At the r2SCAN and r2SCAN+rVV10 level, CAs2O5 (P1) shows an electronic part of the relative permittivity (εel) of 3.28, an ionic dielectric constant ε_ion of 3.92, a real part of the refractive index of 1.81, a n_max − n_min of 0.212, a below-gap reflectance of 0.083 and an αe of 11.5 Å³ per formula unit. At the HSE06 hybrid DFT level, spinel CdS4Sc2 shows an electronic part of the relative permittivity (εel) of 5.91, a real part of the refractive index of 2.43, a n_max − n_min of 0.000, a below-gap reflectance of 0.174 and an αe of 23.2 Å³ per formula unit. At the r2SCAN+U and HSE06 level, Tm2Mn2O7 (Fd-3m) shows an electronic part of the relative permittivity (εel) of 6.08, an ionic dielectric constant ε_ion of 13.2, a real part of the refractive index of 2.47, a n_max − n_min of 0.000, a below-gap reflectance of 0.179 and an αe of 17.7 Å³ per formula unit. At the r2SCAN meta-GGA level, Ag2ScInO4 (P-3m1) shows an electronic part of the relative permittivity (εel) of 5.23, an ionic dielectric constant ε_ion of 5.27, a real part of the refractive index of 2.29, a n_max − n_min of 0.081, a below-gap reflectance of 0.153 and an αe of 15.9 Å³ per formula unit. At the HSE06 hybrid DFT level, Hf2Pt4Sb4Ti (I-42m) shows an electronic part of the relative permittivity (εel) of 15.3, a real part of the refractive index of 3.92, a n_max − n_min of 0.106, a below-gap reflectance of 0.352 and an αe of 48.6 Å³ per formula unit. At the r2SCAN meta-GGA level, beta-Ga2Se3 (Cc) shows an electronic part of the relative permittivity (εel) of 6.94, an ionic dielectric constant ε_ion of 3.54, a real part of the refractive index of 2.63, a n_max − n_min of 0.081, a below-gap reflectance of 0.202 and an αe of 20.0 Å³ per formula unit. When Ga2Se3 (F-43m) is measured, the refractive index is 2.7 (Wemple-DiDomenico fit to the index from reflectance below the gap). When Ga2Se3 (phase not stated) is measured, the electronic permittivity is 8.9. At the r2SCAN and PBEsol+U level, BiIrMgO6 (P-31c) shows an electronic part of the relative permittivity (εel) of 38.3, an ionic dielectric constant ε_ion of 20.4, a real part of the refractive index of 6.19, a n_max − n_min of 3.598, a below-gap reflectance of 0.521 and an αe of 23.8 Å³ per formula unit. At the HSE06 hybrid DFT level, CSY2 (R-3m) shows an electronic part of the relative permittivity (εel) of 11.4, a real part of the refractive index of 3.37, a n_max − n_min of 0.315, a below-gap reflectance of 0.294 and an αe of 14.1 Å³ per formula unit. According to HSE06 hybrid DFT, K3CrO4 (Fmm2) has an electronic part of the relative permittivity (εel) of 2.73, a real part of the refractive index of 1.65, a n_max − n_min of 0.024, a below-gap reflectance of 0.060 and an αe of 12.0 Å³ per formula unit. At the HSE06 hybrid DFT level, BaLa2S4 (Pnma) shows an electronic part of the relative permittivity (εel) of 5.41, a real part of the refractive index of 2.33, a n_max − n_min of 0.016, a below-gap reflectance of 0.159 and an αe of 27.6 Å³ per formula unit. According to r2SCAN meta-GGA, PbSr2 (Pnma) has an electronic part of the relative permittivity (εel) of 15.4, an ionic dielectric constant ε_ion of 9.84, a real part of the refractive index of 3.93, a n_max − n_min of 0.303, a below-gap reflectance of 0.353 and an αe of 23.2 Å³ per formula unit. At the HSE06 hybrid DFT level, CaTe4Y2 (P2/m) shows an electronic part of the relative permittivity (εel) of 6.96, a real part of the refractive index of 2.64, a n_max − n_min of 0.256, a below-gap reflectance of 0.203 and an αe of 38.0 Å³ per formula unit. According to r2SCAN meta-GGA, Na2AuAs (Cmcm) has an electronic part of the relative permittivity (εel) of 12.3, an ionic dielectric constant ε_ion of 8.61, a real part of the refractive index of 3.51, a n_max − n_min of 1.874, a below-gap reflectance of 0.310 and an αe of 16.9 Å³ per formula unit. At the HSE06 hybrid DFT level, Dion–Jacobson rubidium lanthanum tantalate shows an electronic part of the relative permittivity (εel) of 3.64, a real part of the refractive index of 1.91, a n_max − n_min of 0.106, a below-gap reflectance of 0.097 and an αe of 18.8 Å³ per formula unit. According to HSE06 hybrid DFT, KO7P2Yb (P21/c) has an electronic part of the relative permittivity (εel) of 2.40, a real part of the refractive index of 1.55, a n_max − n_min of 0.023, a below-gap reflectance of 0.046 and an αe of 12.8 Å³ per formula unit. At the HSE06 hybrid DFT level, Ba2Se4Si (P21/m) shows an electronic part of the relative permittivity (εel) of 5.07, a real part of the refractive index of 2.25, a n_max − n_min of 0.045, a below-gap reflectance of 0.148 and an αe of 28.9 Å³ per formula unit. At the HSE06 hybrid DFT level, Al2GeH2O6 (C2/c) shows an electronic part of the relative permittivity (εel) of 2.89, a real part of the refractive index of 1.70, a n_max − n_min of 0.030, a below-gap reflectance of 0.067 and an αe of 9.03 Å³ per formula unit. At the r2SCAN and r2SCAN+rVV10 level, BrCsF (I4/mmm) shows an electronic part of the relative permittivity (εel) of 2.83, an ionic dielectric constant ε_ion of 5.98, a real part of the refractive index of 1.68, a n_max − n_min of 0.411, a below-gap reflectance of 0.065 and an αe of 8.09 Å³ per formula unit. At the HSE06 hybrid DFT level, O7Sr3Zr2 (I4/mmm) shows an electronic part of the relative permittivity (εel) of 3.78, a real part of the refractive index of 1.94, a n_max − n_min of 0.013, a below-gap reflectance of 0.103 and an αe of 20.6 Å³ per formula unit. At the r2SCAN meta-GGA level, TmBi2O4I (P4/mmm) shows an electronic part of the relative permittivity (εel) of 5.92, an ionic dielectric constant ε_ion of 18.1, a real part of the refractive index of 2.43, a n_max − n_min of 0.169, a below-gap reflectance of 0.174 and an αe of 21.6 Å³ per formula unit. According to r2SCAN and r2SCAN+rVV10, Ba2SeTe (R-3m) has an electronic part of the relative permittivity (εel) of 5.14, an ionic dielectric constant ε_ion of 6.51, a real part of the refractive index of 2.27, a n_max − n_min of 0.007, a below-gap reflectance of 0.150 and an αe of 21.8 Å³ per formula unit. According to HSE06 hybrid DFT, PdF4 (palladium tetrafluoride) (Fdd2) has an electronic part of the relative permittivity (εel) of 3.27, a real part of the refractive index of 1.81, a n_max − n_min of 0.195, a below-gap reflectance of 0.083 and an αe of 6.44 Å³ per formula unit. At the r2SCAN and r2SCAN+rVV10 level, Mo2S3Se (P-6m2) shows an electronic part of the relative permittivity (εel) of 12.1, an ionic dielectric constant ε_ion of 0.15, a real part of the refractive index of 3.48, a n_max − n_min of 1.430, a below-gap reflectance of 0.307 and an αe of 21.1 Å³ per formula unit. At the HSE06 hybrid DFT level, AlCu2O4Sc (P-3m1) shows an electronic part of the relative permittivity (εel) of 4.63, a real part of the refractive index of 2.15, a n_max − n_min of 0.205, a below-gap reflectance of 0.133 and an αe of 11.8 Å³ per formula unit. According to r2SCAN meta-GGA, antifluorite dimagnesium carbide has an electronic part of the relative permittivity (εel) of 7.76, an ionic dielectric constant ε_ion of 7.38, a real part of the refractive index of 2.78, a n_max − n_min of 0.000, a below-gap reflectance of 0.222 and an αe of 6.59 Å³ per formula unit. At the HSE06 hybrid DFT level, AlBaGaS4 (P4/nbm) shows an electronic part of the relative permittivity (εel) of 4.28, a real part of the refractive index of 2.07, a n_max − n_min of 0.125, a below-gap reflectance of 0.121 and an αe of 22.2 Å³ per formula unit. At the r2SCAN meta-GGA level, Al3Cs2F12Li (R-3m) shows an electronic part of the relative permittivity (εel) of 2.07, an ionic dielectric constant ε_ion of 5.19, a real part of the refractive index of 1.44, a n_max − n_min of 0.005, a below-gap reflectance of 0.033 and an αe of 15.5 Å³ per formula unit. According to HSE06 hybrid DFT, Na3NpO4(OH)2·6H2O (C2/c) has an electronic part of the relative permittivity (εel) of 2.47, a real part of the refractive index of 1.57, a n_max − n_min of 0.091, a below-gap reflectance of 0.049 and an αe of 21.4 Å³ per formula unit. According to HSE06 hybrid DFT, B6GaO18ScSr6 (R-3) has an electronic part of the relative permittivity (εel) of 3.00, a real part of the refractive index of 1.73, a n_max − n_min of 0.022, a below-gap reflectance of 0.072 and an αe of 36.4 Å³ per formula unit. According to HSE06 hybrid DFT, InO8ScW2 (P-3m1) has an electronic part of the relative permittivity (εel) of 3.26, a real part of the refractive index of 1.80, a n_max − n_min of 0.071, a below-gap reflectance of 0.082 and an αe of 22.1 Å³ per formula unit. At the HSE06 hybrid DFT level, Cs3Sb2Br9 (cesium antimony bromide) (P-3m1) shows an electronic part of the relative permittivity (εel) of 4.17, a real part of the refractive index of 2.04, a n_max − n_min of 0.013, a below-gap reflectance of 0.117 and an αe of 62.9 Å³ per formula unit. At the r2SCAN meta-GGA level, Lu2Mo4O15 (P21/c) shows an electronic part of the relative permittivity (εel) of 3.53, an ionic dielectric constant ε_ion of 5.22, a real part of the refractive index of 1.88, a n_max − n_min of 0.056, a below-gap reflectance of 0.093 and an αe of 35.3 Å³ per formula unit.